Sr3GaP3 (Cmce): calculated and measured properties

Volume: calculated: DFT (r2SCAN) 26.77 Å³/atom; r2SCAN+rVV10 26.44 Å³/atom; r2SCANh 26.69 Å³/atom | experiment: 26.57 Å³/atom (200 K, diffraction)